First-principles data

- Al4Ru2PtCo in #99, on the lattice of CoPtNi2Al4: HSE03 density of states within about 0.2 eV of the Fermi energy 0.319 states/eV per atom
- MnGaNO in Pca21, on the lattice of ZnGaNO: HSE06 maximum site-projected spin moment 4.489 Bohr magnetons, median energy of optical transitions 9.243 eV
- KO3I in #11: AM05 enthalpy of formation -0.81 eV/atom; vs experimental value: formation enthalpy -508.2 kJ/mol (monoclinic, 298 K)
- Cs3TeO4F in #140: PBEsol (remark: without LO-TO splitting) highest optical phonon frequency at Γ 775 cm⁻¹
- NiPtZr2 in #11: r²SCAN volume per atom 17.9 Å3/atom
- GaSrSiH in #156, +1.2% biaxial strain in the (10-10) plane: evGW0@r²SCAN calculated bandgap energy 1.07 eV
- AuCuCs2Cl2Br4 in #139, -1% uniaxial strain along [100]: MACE-MPA-0 (machine-learned potential) E(ε) − E(0) 0.106 meV/atom, uniaxial tensile stress (negative in compression) -0.098 GPa
- Mn5PtCoFe in #25: PBEsol (remark: doubtful) enthalpy of formation -0.12 eV/atom
- Ru2NiAl in Fm-3m, +1% biaxial strain in the (001) plane, other dimensions held: r²SCAN mean distance to the closest neighbouring atom 2.564 angstrom, shortest Ni–neighbor distance in the first coordination shell 2.564 angstrom, longest center-to-vertex distance in the Ni coordination polyhedron 2.564 angstrom
- WMo2S2Se4 in Cm: HSE06+D3 shortest Se–neighbor distance in the first coordination shell 2.499 angstrom, longest center-to-vertex distance in the Se coordination polyhedron 2.520 angstrom
- TlIrNbLi in #216, on the lattice of LiNbIrAl: r²SCAN hole effective mass (harmonic mean over directions) 0.258 m₀, arithmetic mean of the Voigt and Reuss shear moduli 82.53 GPa, E_Hill 224.6 GPa, elastic constant C11 331.2 GPa, elastic constant C12 238.6 GPa
- Zr2MnFeIr2Al2 in P-4m2: rVV10 volume per atom 15.4 Å3/atom
- TaCrMo2N4 in #164: HSE06 bulk modulus 351 GPa
- PbGe2Cl6 in #12: r²SCAN calculated Eg^dir 3.259 eV
- Cu2Se in #164: HSE06 (remark: doubtful) average band velocity magnitude at EF 5.047 10⁵ m/s
- CoAl2Nb in #139, spins ferromagnetic: WC total magnetic moment per atom 0.17 μB/atom
- rhombohedral FeBiO3 in #161, +2% biaxial strain in the (11-20) plane, other dimensions held: PBEsol+DMFT largest long-lived d-shell local moment in the paramagnetic state 4.700 Bohr magnetons, max. d-shell μ_inst 4.726 Bohr magnetons
- NbCrF6 in #123, spins ferromagnetic: mBEEF calculated bandgap energy 0.00 eV
- PdOsSc2 in #123, on the lattice of Sc2OsNi: LDA (remark: doubtful) average band velocity magnitude at EF 5.633 10⁵ m/s
- UO2H2 in #166: HSE06+D3(BJ) electron effective mass 2.19 m₀
- Fe2PdNi5 in Pbam, -0.5% biaxial strain in the (001) plane: PBEsol density of states within about 0.4 eV of the Fermi energy 0.881 states/eV per atom, degree of spin polarisation around EF -62.95 %, maximum site-projected spin moment 2.915 Bohr magnetons, E(ε) − E(0) 0.523 meV/atom, mean in-plane stress σ∥ (positive = tensile) -1.278 GPa
- SrPdGe3 in I4mm: PBEsol elastic constant C33 125.5 GPa, elastic constant C44 38.68 GPa, isotropic Poisson ratio (VRH) 0.318, polycrystalline longitudinal sound velocity 4.340 km s⁻¹, polycrystalline transverse sound velocity 2.242 km s⁻¹, elastic Debye temperature θD 274.3 K; vs experimental value: Debye temperature 268 K (polycrystal, calorimetric, low-temperature heat capacity)
- NbTlBa2O6 in #148: MACE-MPA-0 (machine-learned potential) volume per atom 15.7 Å3/atom
- HgCd3S4 in #38, -1.5% biaxial strain in the (010) plane: r²SCAN photon energy at which the absorption coefficient reaches 10 μm⁻¹ 2.641 eV, R at 589 nm 19.50 %, index of refraction n for 589 nm light 2.553, extinction coefficient at 589 nm 0.251, index of refraction n for 193 nm light 2.180, extinction coefficient at 193 nm 1.208
- In2Pu in #227: r²SCAN volume per atom 25.5 Å3/atom
- ScYCTe in #186: r²SCAN density ρ 5.578 g/cm³, mean distance to the closest neighbouring atom 2.596 angstrom, a-axis length 3.730 angstrom, c lattice constant 13.52 angstrom, average distance from the Te site to its 6 nearest neighbors 3.032 angstrom
- TiZnBr6 in #225: PET-MAD-S 1.6 (machine-learned potential) bulk modulus 37 GPa
- BiIr2AsS2 in #4: r²SCAN hole effective mass (harmonic mean over directions) 0.467 m₀
- WHf2Si3C6 in #156: PET-OMat-S (machine-learned potential) arithmetic mean of the Voigt and Reuss shear moduli 64.51 GPa, E_Hill 172.9 GPa, elastic constant C11 298.8 GPa, elastic constant C12 110.4 GPa, elastic constant C13 114.9 GPa, elastic constant C33 346.9 GPa
- In2Ga3Al3As8 in P3m1, P3m1 order with 0% unlike pairs: HSE12s calculated bandgap energy 1.14 eV
- V2CTe in #194: PBEsol density of states within about 0.2 eV of the Fermi energy 0.930 states/eV per atom, arithmetic mean of the Voigt and Reuss shear moduli 68.65 GPa, E_Hill 180.6 GPa, elastic constant C11 275.0 GPa, elastic constant C12 96.36 GPa, elastic constant C13 114.0 GPa
- NbTaSi2P2 in #6, on the lattice of TaNbAs2P2: PBEsol (remark: doubtful: a control may not isolate what it is meant to, or may not be quite as described) mean distance to the closest neighbouring atom 2.530 angstrom, mean distance between the Si site and its first-shell neighbors 2.947 angstrom